First-principles data

At the DD-RSH-CAM level, hafnium trisulfide (space group Cmcm, #63) shows a calculated smallest direct gap of 1.965 eV. In the lab, HfS3 (monoclinic ZrSe3-type, P21/m) shows a smallest direct gap of 2.3 eV (nanostructure, UV-vis-NIR absorption).
At the DFT-HSE06 level, NbWMo4 (space group Cmmm) shows an incompressibility of 279 GPa.
At the DFT-r2SCAN level, Ag₉Cr₂Ti (space group P4/mmm, #123) (with the lattice vectors of TiCr₂Pt₉) shows a stiffness matrix element C13 of 197.6 GPa, a stiffness matrix element C33 of 227.2 GPa, a stiffness matrix element C44 of 83.48 GPa, a largest on-site spin moment of 4.016 μ_B, a Poisson's ratio ν_H in the Hill approximation of 0.402 and a longitudinal sound velocity v_l (polycrystalline) of 5.051 km/s.
At the HISS level, Al₂Ge₃NiPt₄ (space group Amm2, #38) shows an electronic density of states near the Fermi level (within about 0.2 eV) of 0.261 states/eV per atom.
According to DFT (LDA), Li₄O₅U (space group I4/m, #87) has a calculated E_gap of 2.13 eV.
According to DFT-HSE06, 4H-ZnS (space group P63mc) (-3% uniaxial strain along [1-100], other dimensions held) has a calculated smallest direct gap of 3.345 eV. Measurements on unstrained ZnS (4H, P63mc) find a band gap of 3.85 eV.
At the MACE-MPA-0 (machine-learned potential) level, ZrPt6Al (space group P4/mmm) shows a stiffness matrix element C44 of 109.0 GPa, a Poisson's ratio ν_H in the Hill approximation of 0.335, a longitudinal sound velocity v_l (polycrystalline) of 4.561 km/s, a speed of sound (shear waves, polycrystal) of 2.272 km/s and a θ_D from the mean sound velocity of 302.2 K.
At the DFT-PBEsol level, GaNaSb (space group C2/m, #12) shows a lowest ω_opt(Γ) (< 0 if imaginary) of 53.52 cm⁻¹.
According to DFT-HSE06, AuPbSb (space group F4̄3m, #216) (with the lattice vectors of AuSnSb) has an electronic density of states near the Fermi level (within about 0.2 eV) of 0.180 states/eV per atom and an average Fermi velocity of 8.146 10⁵ m/s.
According to DFT-PBEsol, AsGa₃N₅Sb₃ (space group P3m1, #156) has a volume per atom of 17.3 Å³ per atom.
At the DFT-PBEsol level, Ag₃OPSe₃ (space group Cm, #8) shows a formation energy per atom of -0.32 eV per atom.
At the optPBE-vdW level, WMoRuCo5 (space group C2) shows an electronic density of states near the Fermi level (within about 0.4 eV) of 0.918 states/eV per atom.